HfNbV$_{2}$O$_{8}$ (C2/m) ((100) biaxial strain, ε$_{∥}$ = +2.4%, ε$_{⊥}$ = 0) was studied in RPBE, where its calculated E$_{g}$ equals 0.00 eV.
CoPdSbAs (Pmm2) (-1.2% biaxial strain parallel to (001)) was studied in PBEsol, where its calculated E$_{g}$ equals 0.00 eV.
Within r2SCAN, TiSe (Pnma) is found to have a calculated E$_{g}$ of 0.00 eV.
Within TPSS, TaWCN (R3m) (+3% [0001] uniaxial strain) is found to have a calculated E$_{g}$ of 0.00 eV.
Within LDA (VWN), ordered Sc$_{0.5}$In$_{0.5}$N (Pm) (uniaxial strain ∥ [100]: +3%, transverse dimensions constant) is found to have a calculated E$_{g}$ of 1.27 eV.
ZnO was studied in HSE06@PBE, where its calculated E$_{g}$ equals 2.45 eV. In experiments on it, the band gap is 3.37 eV (wurtzite).
Within PBEsol, GeO$_{2}$ (P6$_{4}$22) (cell parameters taken from TiO$_{2}$) is found to have a calculated E$_{g}$ of 1.41 eV. When unstrained GeO2 (rutile, P42/mnm) is measured, the band gap is 4.68 eV.
hexagonal InGaO3 (P63/mmc) (at 6 GPa) was studied in r2SCAN, where its calculated E$_{g}$ equals 2.41 eV. As measured, InGaO3 (β-Ga2O3 type, C2/m) at ambient pressure has a band gap of 3.3 eV (approximate).
Within LDA, ordered Sn$_{0.25}$Si$_{0.25}$Ge$_{0.5}$ (R3m) (-1.2% [0001] uniaxial strain) is found to have a calculated E$_{g}$ of 0.00 eV.
As$_{2}$Te$_{3}$ (C2/m) was studied in HSE06@PBE, where its calculated E$_{g}$ equals 0.49 eV. In the lab, it shows a band gap of 1.0 eV (monoclinic, 0 K).
Within HSE06@PBE, ordered Ge$_{0.5}$Si$_{0.5}$C (P3m1) is found to have a calculated E$_{g}$ of 2.60 eV.
ordered KBr$_{0.75}$Cl$_{0.25}$ (Im-3m) was studied in HSE06@PBE, where its calculated E$_{g}$ equals 5.44 eV.
MgF$_{2}$ (Imma) (C2/m symmetry prior to optimization) was studied in LDA, where its calculated E$_{g}$ equals 6.15 eV. When MgF2 (P42/mnm) is measured, the band gap is 12.0 eV.
LiLaMo$_{2}$O$_{8}$ (I-4) (under 4 GPa) was studied in HSE06@PBE, where its calculated E$_{g}$ equals 5.27 eV.
MgGeN$_{2}$ (P3m1) was studied in GW (G₀W₀@PBE), where its calculated E$_{g}$ equals 1.00 eV. When MgGeN2 (Pna21) is measured, the band gap is 4.28 eV (film, optical transmittance).
Within HSE06@PBE, HfSiC$_{2}$ (P3m1) is found to have a calculated E$_{g}$ of 1.94 eV.
NaHSO$_{4}$ (P2$_{1}$/c) (strained +2.4% in shear between [100] and [010]) was studied in PBE, where its calculated E$_{g}$ equals 5.50 eV.
Within GW (G₀W₀@PBE), hexagonal Lu$_{2}$O$_{3}$ (remark: doubtful) is found to have a calculated E$_{g}$ of 4.17 eV. Experimentally, Lu2O3 (cubic, Ia-3) has a band gap of 5.8 eV.
Within r2SCAN, TiMo$_{3}$CN$_{3}$ (P3m1) (-0.75% biaxial strain parallel to (11-20)) is found to have a calculated E$_{g}$ of 0.00 eV.
Within GW (G₀W₀@PBE), GaAl$_{2}$N$_{3}$ (P3m1) is found to have a calculated E$_{g}$ of 4.29 eV. In experiments on GaAl2N3 (alloy, P63mc), the band gap is 4.87 eV (film, optical transmittance and reflectance).
ordered Hf$_{0.5}$Zr$_{0.5}$O$_{2}$ (P-4m2) (-0.75% biaxial strain parallel to (001)) was studied in r2SCAN, where its calculated E$_{g}$ equals 4.78 eV.
Within HSE06@PBE, a sheet of Ga6Te3SeS2 is found to have a calculated E$_{g}$ of 2.25 eV.
SnSO5 (Pnma) was studied in PBE+D3(BJ), where its calculated E$_{g}$ equals 0.18 eV.
Li$_{3}$Cd (Fm-3m) (-1.5% [111] uniaxial strain) was studied in PBEsol, where its calculated E$_{g}$ equals 0.00 eV.
Within PBE, Na$_{3}$SbSeS$_{3}$ (R3m) ((0001) biaxial strain, ε$_{∥}$ = -2.25%, ε$_{⊥}$ = 0) is found to have a calculated E$_{g}$ of 1.61 eV.
Within HSE06, ilmenite-type ZnSnO3 (R-3) (+3% biaxial strain in the (0001) plane, other dimensions held) is found to have a calculated E$_{g}$ of 2.74 eV. In experiments on unstrained ZnSnO3 (R-3), the band gap is 3.7 eV (powder, optical absorption).
Within PBEsol, Pd2GeBi (Cm) is found to have a calculated E$_{g}$ of 0.00 eV.
Within r2SCAN, SiO$_{2}$ (C222$_{1}$) is found to have a calculated E$_{g}$ of 6.32 eV. Measurements on SiO2 (hexagonal, P3121) find a band gap of 8.9 eV (direct).
Within revTPSS, ordered ScTa$_{0.5}$Nb$_{0.5}$O$_{4}$ (P2) (-2.25% [001] uniaxial strain) is found to have a calculated E$_{g}$ of 3.82 eV.
NaAsF$_{6}$ (Fm-3m) was studied in GLLB-SC, where its calculated E$_{g}$ equals 8.81 eV.
MoCr3O8 (P2/m) (-0.8% uniaxial strain along [001]) was studied in PBE, where its calculated E$_{g}$ equals 0.00 eV.
Au$_{3}$AgIn (P3m1) was studied in PBE+D3, where its calculated E$_{g}$ equals 0.00 eV.